Task: estimate the DFT-PBEsol result for Ba3CdO4 (space group Cmmm, No. 65).
Answer: lowest optical phonon at the zone centre (negative if imaginary) -119.8 cm⁻¹, mean electronic relative permittivity 4.818 and long-wavelength refractive index (mean over directions) 2.195

Q: What does DFT (r2SCAN) give for Pt6Al8Si (space group R-3, No. 148) (fixed Pt6Ga8Si cell)?
A: The mean distance to the nearest neighbour is 2.544 Å and the mean distance from the Al site to its first shell of neighbours is 2.788 Å.

Q: What does GW (G0W0@r2SCAN) give for C2H10N2OSe3W (space group P2_1/c, No. 14) (fixed C2H10N2OS3W cell)?
A: The computed smallest direct gap is 3.674 eV.

Task: estimate the SCAN result for Mg2PN3 (space group Cmc2_1, No. 36) ((100)-plane biaxial strain: -1.2%).
Answer: computed band gap 4.42 eV
When unstrained Mg2PN3 (Cmc21) is measured, the band gap is 5.3 eV (powder, N K-edge X-ray emission and absorption spectroscopy).

Q: What does PBEsol+DMFT give for VPt3 (space group Pmmn, No. 59)?
A: The largest lasting moment of a d shell in the paramagnet is 0.330 μB, the largest instantaneous moment of a d shell is 1.904 μB and the mass enhancement of the quasiparticles is 1.168.

Q: What does SevenNet-l3i5 (machine-learned potential) give for Zr3TaIn2C2 (space group P3m1, No. 156)?
A: The lowest optical phonon at the zone centre (negative if imaginary) is 45.47 cm⁻¹.

Task: estimate the TM result for TaNbN2 (space group Pmma).
Answer: formation energy -1.23 eV/atom

Q: What does DFT (LDA) give for C3H3IN2O3 (space group P2_1/m, No. 11) (remark: doubtful)?
A: The hole mass (harmonic mean over directions) is 2.173 m_e.

Q: What does rVV10 give for HfNbS4 (space group P-3m1, No. 164)?
A: The volume is 21.3 Å³/atom.

Q: What does DFT-PBEsol give for Cs3SeO4F (space group I4/mcm, No. 140) (remark: doubtful)?
A: The hole mass (harmonic mean over directions) is 3.119 m_e.

Q: What does v2-sregTM give for Fe3Sn (space group Pm-3n)?
A: The magnetic moment is 1.94 μB/atom.
In the lab, Fe3Sn (P63/mmc) shows a saturation moment per atom of 1.7 μB (single crystal, 2 K, SQUID magnetometry).

Task: estimate the BLYP result for Y4CdAuZn2 (space group Pmm2).
Answer: density of states within about 0.2 eV of the Fermi level 0.939 states/eV per atom

Q: What does hybrid DFT (HSE06) give for Sn5PbSe8 (space group C2/m, No. 12) (remark: doubtful: it includes the strain energy of another functional's geometry)?
A: The formation energy is -0.35 eV/atom.

Task: estimate the GW (G0W0@r2SCAN) result for AlPO4 (space group Cmcm).
Answer: computed smallest direct gap 8.704 eV

Task: estimate the DFT (r2SCAN) result for LaPtCuIn2 (space group P4/nmm) (remark: doubtful).
Answer: density of states within about 0.2 eV of the Fermi level 0.639 states/eV per atom

Task: estimate the rMGGAC result for TaNi5Al4 (space group P4/mmm, No. 123).
Answer: computed band gap 0.00 eV

Task: estimate the DFT (r2SCAN) result for Ca2ScTaO6 (space group P4/mmm, No. 123).
Answer: volume 12.9 Å³/atom

Q: What does vdW-DF3-opt1 give for BaPbTa2O6 (space group P4/mmm, No. 123) ((001)-plane biaxial strain: +2%)?
A: The computed band gap is 0.00 eV.

Task: estimate the DFT (r2SCAN) result for CuIn6Sb2 (space group P-62c, No. 190).
Answer: formation energy 0.07 eV/atom

Q: What does DFT-PBEsol give for MgZn7O8 (space group Cm, No. 8) ((100)-plane biaxial strain: -1.6%)?
A: The hole mass (harmonic mean over directions) is 0.580 m_e, the energy relative to the unstrained cell is 3.378 meV/atom and the mean in-plane stress, positive in tension is -2.731 GPa.

Q: What does DFT (r2SCAN) give for Sc2Rh4Zn2B (space group I4/mmm, No. 139)?
A: The volume is 14.2 Å³/atom.

Q: What does PET-OMat-S (machine-learned potential) give for In3GaAs4 (space group I4/mmm, No. 139) (at 1 GPa)?
A: The volume is 22.4 Å³/atom.

Task: estimate the DFT (r2SCAN) result for magnesium aluminate (space group R3m, No. 160) (uniaxial strain ε = -3.6% along [11-20]) (remark: doubtful).
Answer: hole mass (harmonic mean over directions) 1.806 m_e

Task: estimate the HSE06+D3 result for C7H8S (space group P2_1, No. 4) (at 4 GPa).
Answer: longest distance from H to its first shell of neighbours 1.347 Å and change in volume -20.04 %

Q: What does SevenNet-l3i5 (machine-learned potential) give for PdPt3Ge8 (space group Pm-3m, No. 221)?
A: The formation energy is -0.31 eV/atom.

Q: What does DFT-PBEsol give for WCo7 (space group Fm-3m, No. 225)?
A: The lowest optical phonon at the zone centre (negative if imaginary) is 93.36 cm⁻¹.

Task: estimate the DFT-PBEsol result for LiBrF6 (space group R-3m, No. 166).
Answer: hole mass (harmonic mean over directions) 3.912 m_e

Task: estimate the Stillinger-Weber (force field) result for Hg3S2Se (space group R3m, No. 160).
Answer: bulk modulus 62 GPa

Task: estimate the PET-MAD-S 1.6 (machine-learned potential) result for RbKZnTe (space group F-43m).
Answer: lowest optical phonon at the zone centre (negative if imaginary) 43.66 cm⁻¹

Q: What does HSE06+BSE give for CIN (space group Pmmn)?
A: The binding energy of the lowest direct exciton is 1.388 eV and the refractive index at 589 nm with excitons is 2.017.

Q: What does hybrid DFT (HSE06) give for scheelite-type calcium molybdate (space group I4_1/a, No. 88)?
A: The formation energy is -2.59 eV/atom.
As measured, it has a formation enthalpy of -369.5 kcal/mol (298 K).

Q: What does hybrid DFT (HSE06) give for RuAsSe (space group P2_1/c, No. 14) (fixed FeAsSe cell)?
A: The electron effective mass is 1.98 m_e.